According to DD-r2SCANH, NaPF6 in Fm-3m has a calculated band gap of 15.23 eV. At the HSE06 hybrid DFT level, Cu$_{2}$InGaTe$_{4}$ in I$\bar{4}$ shows a calculated band gap of 1.16 eV. When Cu2InGaTe4 (alloy, I-42d) is measured, the band gap is 1.27 eV (film, optical absorption). At the vdW-DF3-opt2 level, SiSeS in P21/c shows a calculated band gap of 2.47 eV. According to HSE06 hybrid DFT, ordered Ga$_{0.25}$Al$_{1.75}$O$_{3}$ in R$\bar{3}$ has a calculated band gap of 7.41 eV. According to r2SCANh, ScInS$_{3}$ in Cmc2$_{1}$ has a calculated band gap of 2.77 eV. At the DD-r2SCANH with spin-orbit coupling level, Li3PaS4 in P2/c shows a calculated band gap of 3.07 eV. At the r2SCANh level, Mg2Pt3O8 in P63mc shows a calculated band gap of 2.54 eV. According to HSE06 hybrid DFT, Ca4SbAsO in I4mm has a calculated band gap of 1.79 eV. At the r2SCAN meta-GGA level, monoclinic BaBiO$_{3}$ in C2/m shows a calculated band gap of 0.29 eV. At the r2SCAN meta-GGA level, Y$_{2}$CoC in Immm shows a calculated band gap of 0.00 eV. According to GW (G₀W₀@r2SCAN), C3H9O3NS in P212121 has a calculated band gap of 9.37 eV. According to HSE06 hybrid DFT, rocksalt MgS in Fm$\bar{3}$m has a calculated band gap of 3.82 eV. According to GW (G₀W₀@HSE06), MgHgCd$_{2}$S$_{4}$ in I$\bar{4}$2m has a calculated band gap of 2.75 eV. According to HSE06 hybrid DFT, AlSbO$_{4}$ in Cmmm has a calculated band gap of 3.82 eV. According to HSE06 hybrid DFT, Mg8ZnN6 in P63/mcm has a calculated band gap of 2.18 eV. According to HSE06 hybrid DFT, Ag$_{2}$B$_{2}$TeSe$_{3}$ in C2 has a calculated band gap of 2.18 eV.